r²SCAN+rVV10 predicts that rhombohedral PrThSbSe in No. 160 has an average volume per atom of 29.4 A^3/atom.
r²SCANh gives orthorhombic K<sub>2</sub>CuTaSe<sub>4</sub> in No. 70 a calculated minimum direct energy gap of 2.63 eV and a theoretical density of 4.48 g/cm³.
r²SCAN+rVV10 predicts that monoclinic Ra<sub>3</sub>PdSe<sub>5</sub> in No. 11 has an average volume per atom of 33.2 A^3/atom.
DFT-PBE predicts that orthorhombic Tb<sub>3</sub>Ni<sub>3</sub>Ga<sub>2</sub> in No. 63 has a bulk elastic modulus of 85 GPa.
r²SCAN+rVV10 gives monoclinic ordered TiSe<sub>0.6</sub>S<sub>1.4</sub> in No. 8 a theoretical density of 3.85 g/cm³.
r²SCAN+D4 predicts that SiH3(NH2) in Cmc21 has an E<sub>form</sub> of -0.21 eV per atom.
DFT (r2SCAN) predicts that Zr6MnBi2 in P-62m has a maximum local moment m<sub>max</sub> of 3.02 μ_B, a saturation magnetization of 0.00 T, a magnitude of the spin polarisation P at the Fermi energy of 0.0 % and an energy change from FM to the most stable non-FM ordering of -15 meV per magnetic atom.
DFT-PBE predicts that hexagonal CdS in No. 194 has a theoretical density of 5.69 g/cm³, a decomposition energy ΔE<sub>d</sub> (compound minus competing phases) of 177 meV/atom and a crystal binding energy relative to isolated atoms of 2.38 eV per atom. Experiment gives CdS (P63mc) a density of 4.82 g/cm³ (300 K). Experiment gives CdS (phase not stated) a cohesive energy of 128 kcal/mol (atomization energy per formula unit).
r²SCAN+U gives monoclinic NaFe<sub>2</sub>O<sub>3</sub> in No. 8 a maximum local moment m<sub>max</sub> of 3.73 μ_B, a saturation magnetization of 0.00 T, a magnitude of the spin polarisation P at the Fermi energy of 0.0 % and an energy change from FM to the most stable non-FM ordering of -32 meV per magnetic atom.
DFT-PBEsol predicts that AlB2-type TaB2 in P6/mmm (compare: mixture) has a volume V from the PBE functional revised for solids (PBEsol) of 9.03 A^3/atom and a PBEsol formation energy of -0.716 eV per atom. As measured, TaB2 (P6/mmm) has a volume of 8.90 Å³/atom (diffraction) and a formation enthalpy of -209.2 kJ/mol (298 K).
r²SCANh gives PbWO4 in Cmc21 a calculated energy gap of 2.57 eV. In experiments on PbWO4 (I41/a), the band gap is 4.7 eV (thermoluminescence and photocurrent).
PBE+U predicts that trigonal KCrF<sub>3</sub> in No. 152 has a maximum local moment m<sub>max</sub> of 3.10 μ_B, a saturation magnetization of 0.60 T and an energy change from FM to the most stable non-FM ordering of 15 meV per magnetic atom. In experiments on KCrF3 (C2/m), the ordered moment is 3.34 μB (for Cr, at 10 K, by neutron diffraction, on a polycrystal).
hybrid DFT (HSE06) gives BaBeO2 in Fd-3m an average volume per atom of 12.6 A^3/atom.
DFT-PBE predicts that hexagonal Li<sub>3</sub>Y<sub>3</sub>GaAl<sub>2</sub> in No. 189 has a theoretical density of 3.44 g/cm³, a decomposition energy ΔE<sub>d</sub> (compound minus competing phases) of 51 meV/atom, a crystal binding energy relative to isolated atoms of 3.28 eV per atom and an electronic density of states at the Fermi level N(E<sub>F</sub>) of 0.85 per eV per atom.
DFT (r2SCAN) gives CaCuSi in Imm2 an E<sub>form</sub> of -0.42 eV per atom.
DFT (r2SCAN) predicts that AlCrVO7 in P21 has a magnetic moment per atom of 0.00 Bohr magnetons per atom.
r²SCAN+U predicts that rhombohedral MnBO<sub>3</sub> in No. 148 has a magnetic moment per atom of 0.80 Bohr magnetons per atom.
r²SCAN+U predicts that tetragonal Ba<sub>2</sub>Co<sub>3</sub>O<sub>7</sub> in No. 113 has an E<sub>form</sub> of -1.78 eV per atom.
DFT (r2SCAN) predicts that KNaCaSiO4 in I-4 has a theoretical density of 2.77 g/cm³, a decomposition energy ΔE<sub>d</sub> (compound minus competing phases) of 30 meV/atom and a crystal binding energy relative to isolated atoms of 5.20 eV per atom.
DFT (r2SCAN) predicts that cubic U<sub>2</sub>Ni<sub>21</sub>B<sub>6</sub> in No. 225 (remark: the magnetic order is undecided) has a magnetic moment per atom of 0.03 Bohr magnetons per atom.
DFT (r2SCAN) gives tetragonal CrV<sub>2</sub>O<sub>4</sub> in No. 141 a calculated energy gap of 0.00 eV.
r²SCAN+U gives monoclinic Mn<sub>2</sub>WF<sub>7</sub> in No. 12 a maximum local moment m<sub>max</sub> of 4.18 μ_B, a saturation magnetization of 0.00 T and an energy change from FM to the most stable non-FM ordering of -17 meV per magnetic atom.
r²SCAN+rVV10 gives monoclinic CsNaSn<sub>2</sub>Se<sub>5</sub> in No. 9 a theoretical density of 4.71 g/cm³, a decomposition energy ΔE<sub>d</sub> (compound minus competing phases) of 40 meV/atom and a crystal binding energy relative to isolated atoms of 3.28 eV per atom.
r²SCANh predicts that DyCuS2 in Pnma has a theoretical density of 5.83 g/cm³ and a decomposition energy ΔE<sub>d</sub> (compound minus competing phases) of -12 meV/atom.
DFT-PBE gives orthorhombic CsHIF<sub>7</sub> in No. 38 an average volume per atom of 19.4 A^3/atom. When CsHIF7 (P-1) is measured, the volume is 16.32 Å³/atom (120 K, diffraction).
r²SCAN+D4 predicts that monoclinic (C<sub>4</sub>H<sub>6</sub>N<sub>2</sub>)Br<sub>2</sub> in No. 12 has a magnetic moment per atom of 0.00 Bohr magnetons per atom.
hybrid DFT (HSE06) predicts that α-TeO<sub>2</sub> in No. 92 has a calculated minimum direct energy gap of 4.25 eV. Measurements on it find a smallest direct gap of 3.79 eV (alpha-TeO2 (paratellurite), powder, diffuse reflectance spectroscopy).
DFT (r2SCAN) predicts that TbAu2Pb5 in P4/nmm, #129 has a theoretical density of 12.02 g/cm³, a decomposition energy ΔE<sub>d</sub> (compound minus competing phases) of 16 meV/atom and an electronic density of states at the Fermi level N(E<sub>F</sub>) of 0.48 per eV per atom.
G0W0 from HSE06 predicts that monoclinic Rb<sub>5</sub>Br<sub>7</sub> in No. 10 (start: HSE06) has a min. E<sub>g</sub>^dir (G0W0, HSE06 start) of 5.31 eV and a difference between the lowest direct and fundamental band gaps (E<sub>dir</sub> − E<sub>g</sub>) from G₀W₀ on top of HSE06 of 0.03 eV.
r²SCAN+rVV10 predicts that Ni2ZrTe3 in P21/m has an E<sub>form</sub> of -0.59 eV per atom.
r²SCAN+U predicts that wolframite-type MnMoO<sub>4</sub> in No. 13 has a theoretical density of 5.20 g/cm³ and a decomposition energy ΔE<sub>d</sub> (compound minus competing phases) of -69 meV/atom. Experimentally, MnMoO4 (α, C2/m) has a density of 4.05 g/cm³ (297 K, pycnometry).
RPBE against the same mixture gives triclinic NaLi<sub>5</sub>(CO<sub>3</sub>)<sub>3</sub> in No. 1 (compare: mixture) a RPBE formation energy with respect to the mixture of competing phases of 25 meV/atom.